DFT results

- rhombohedral Pb2Bi2HgSe5 [R-3m]: DFT (r2SCAN) volume 30.6 Å³ per atom
- tetragonal CrSe [P4/nmm]: r2SCAN+rVV10 volume 21.4 Å³ per atom [experimental value: CrSe (P63/mmc): volume = 17.97 Å³/atom (diffraction)]
- orthorhombic Li2YInO4 [Imm2]: DFT (r2SCAN) volume 11.7 Å³ per atom
- tetragonal AgInGeSe4 [I-4]: r2SCAN+rVV10 volume 26.1 Å³ per atom
- TiNiH [P4/mmm]: DFT (r2SCAN) volume 9.6 Å³ per atom
- calcium ferrite-type NaScTiO4: DFT (r2SCAN) volume 11.1 Å³ per atom
- cubic Zr3AsSe3 [Pm-3m]: DFT (r2SCAN) volume 22.6 Å³ per atom
- La2TeI2 [R-3m]: vdW-DF3-opt2 volume 37.8 Å³ per atom
- monoclinic Li3CoMnO5 [C2/m]: r2SCAN+U volume 8.1 Å³ per atom
- rhombohedral Y2PaNH4 [R3m]: DFT (r2SCAN) volume 12.4 Å³ per atom
- trigonal LiCuMgTe2 [P3m1]: DFT (PBE) volume 23.0 Å³ per atom
- BaSnGe4 [P6/mmm]: DFT (r2SCAN) volume 24.4 Å³ per atom
- LaNi2Sb2 [I4/mmm]: DFT (r2SCAN) volume 20.6 Å³ per atom
- LiMoSe2 [P-1]: DFT (r2SCAN) volume 17.7 Å³ per atom
- monoclinic LiHfF5 [C2/c]: DFT (r2SCAN) volume 12.7 Å³ per atom
- cubic LiRaF3 [Pm-3m]: r2SCAN+rVV10 volume 13.3 Å³ per atom
- orthorhombic ZrCuH3 [Cmcm]: DFT (r2SCAN) volume 8.2 Å³ per atom
- cubic Sr3PbSe4 [Pm-3m]: r2SCAN+rVV10 volume 30.0 Å³ per atom
- trigonal In3NbO6 [P312]: DFT (r2SCAN) volume 17.3 Å³ per atom
- hexagonal CuTaS2 [P6_3/mmc]: DFT (r2SCAN) volume 17.7 Å³ per atom
- orthorhombic Tm2Ag4Zn3 [Fmmm]: DFT (r2SCAN) volume 18.0 Å³ per atom
- NaOH·H2O [Cc]: PBE0 volume 10.1 Å³ per atom
- SnNb2Se4 [R-3m]: r2SCAN+rVV10 volume 22.9 Å³ per atom
- rhombohedral N3S3Cl3 [R3m]: r2SCAN+D4 volume 21.7 Å³ per atom
- InSnSeCl [Pmn21]: vdW-DF3-opt2 volume 27.7 Å³ per atom
- rhombohedral InSnBr3 [R3c]: r2SCAN+rVV10 volume 33.8 Å³ per atom
- monoclinic Rb3LuGe3O9 [C2]: DFT (r2SCAN) volume 18.0 Å³ per atom
- trigonal YBeCl [P-3m1]: r2SCAN+rVV10 volume 21.3 Å³ per atom
- orthorhombic CrVO4 [Cmmm]: r2SCAN+U volume 9.7 Å³ per atom [experimental value: CrVO4 (Cmcm): volume = 11.38 Å³/atom (diffraction)]
- hexagonal La2URu3 [P6_3/mmc]: DFT (r2SCAN) volume 21.0 Å³ per atom
- orthorhombic LiGeON [Pca2_1]: r2SCAN+rVV10 volume 10.8 Å³ per atom
- tetragonal HfOsBe2 [P4/mmm]: DFT (r2SCAN) volume 12.8 Å³ per atom